Simulation summary

Within LAK, Ag5InSbO6 (P312, No. 149) is found to have a calculated electronic band gap of 0.00 eV.
W2Mo2S7Se (P3m1, No. 156) (+1% biaxial strain in the (0001) plane) was studied in GFN1-xTB (tight binding) (remark: doubtful: it relaxed to a cell whose proportions differ from the given one's by over 8%), where its calculated electronic band gap equals 0.40 eV.
An atomically thin sheet of nickel dichloride (NiCl2) was studied in r2SCAN, where its calculated electronic band gap equals 2.36 eV.
La3InB (Pm-3m, No. 221) was studied in PBE, where its calculated electronic band gap equals 0.00 eV.
Cs3La3Si2Cl4 (Cc) was studied in LDA, where its calculated electronic band gap equals 0.58 eV.
Ba3Hf2SnO9 (Pmmm, No. 47) (on the lattice of Ba3Ti2SnO9) was studied in HSE06, where its calculated electronic band gap equals 4.71 eV.
Within rSCAN, Sc2AlIn3N6 (P2/m) is found to have a calculated electronic band gap of 1.41 eV.
Al3Ta3N8 (Pm) (on the lattice of Al3V3N8) was studied in HSE06, where its calculated electronic band gap equals 2.33 eV.
Within LAK, InH2F (P4/mmm) (+0.75% uniaxial strain along [001]) is found to have a calculated electronic band gap of 0.00 eV.
Within PBEsol+U, LuScAl2O6 (P4/mmm, No. 123) is found to have a calculated electronic band gap of 1.82 eV.
GeSiO4 (I-4m2, No. 119) was studied in GW (G0W0@PBE), where its calculated electronic band gap equals 5.84 eV.
Within r2SCAN, In4PAs3 (Amm2) is found to have a calculated electronic band gap of 0.53 eV.
BaSrMn2O6 (P-6m2, No. 187) (+2.4% uniaxial strain along [1-100], other dimensions held) was studied in LDA+U (remark: not the ground state), where its calculated electronic band gap equals 1.55 eV.
TaSbO5 (Pm, No. 6) (+3.6% uniaxial strain along [010]) was studied in HSE06@PBE, where its calculated electronic band gap equals 2.20 eV.
SrPbZr2O6 (Amm2, No. 38) (on the lattice of CaPbZr2O6) was studied in HSEsol, where its calculated electronic band gap equals 4.48 eV.
cubic barium titanium oxide (+1% uniaxial strain along [001]) was studied in TASK, where its calculated electronic band gap equals 2.43 eV. Experimentally, unstrained BaTiO3 (Pm-3m) has a band gap of 3.41 eV (thermal gap from high-temperature equilibrium conductivity (above 600 C), conductivity minimum vs PO2).
Within HSE06@PBE, barium aluminum tantalate (Ba2AlTaO6) (P4/mmm, No. 123) is found to have a calculated electronic band gap of 2.81 eV.
Within LDA, stannite copper manganese tin sulfide (I-42m, No. 121) (+1.5% uniaxial strain along [100]) is found to have a calculated electronic band gap of 0.00 eV. As measured, unstrained Cu2MnSnS4 (stannite, I-42m) has a band gap of 1.59 eV (direct).
Within HSE06@PBE, MgZnO2 (Pmn2_1, No. 31) (+1% biaxial strain in the (001) plane, other dimensions held) is found to have a calculated electronic band gap of 3.45 eV. Experiment gives Mg0.5Zn0.5O (alloy) a band gap of 4.5 eV (film).
Within PBE, Pb4AsTe2Br (P-1, No. 2) (P-1 order) is found to have a calculated electronic band gap of 0.34 eV.
Hf5SiN8 (R-3m, No. 166) (at 15 GPa) was studied in HSE06@PBE, where its calculated electronic band gap equals 2.11 eV.
Within HSE06@PBE, InGaAl2O6 (R3) (+3% uniaxial strain along [11-20], other dimensions held) is found to have a calculated electronic band gap of 4.19 eV.
InGa2Al3N6 (Cm, No. 8) (+3% uniaxial strain along [100]) was studied in GW (G0W0@PBEsol), where its calculated electronic band gap equals 3.46 eV.
Within revTPSS, SnMoS4 (P-6m2) (remark: doubtful: the gap is so narrow that the bands may be crossed or inverted) is found to have a calculated electronic band gap of 0.14 eV.
InGaN2 (P3m1, No. 156) (-1.5% uniaxial strain along [1-100]) was studied in HSE06@PBE, where its calculated electronic band gap equals 1.30 eV. When In0.5Ga0.5N (alloy, wurtzite, P63mc) is measured, the band gap is 1.75 eV (film, 295 K, optical absorption).
W3Pt (Pm-3m) was studied in r2SCAN, where its calculated electronic band gap equals 0.00 eV.
Pb4Sn2Bi2O13 (Imm2, No. 44) was studied in HSE06, where its calculated electronic band gap equals 1.96 eV.
Within PBE+D3(BJ), AgSbOTe (P3m1, No. 156) (at 6 GPa) is found to have a calculated electronic band gap of 0.00 eV.
Within HSE06@PBE, AgAsO2 (C2, No. 5) (+0.5% uniaxial strain along [001]) is found to have a calculated electronic band gap of 3.56 eV.
Zr2Si3C3Sn2 (P3m1, No. 156) (at 4 GPa) was studied in r2SCAN+rVV10, where its calculated electronic band gap equals 0.00 eV.
Cu2PF (R-3m, No. 166) (at 6 GPa) was studied in LDA, where its calculated electronic band gap equals 0.00 eV.
AlBNAs (R3m, No. 160) (-0.75% biaxial strain in the (0001) plane) was studied in PBEsol (remark: doubtful: the gap is so narrow that the bands may be crossed or inverted), where its calculated electronic band gap equals 0.04 eV.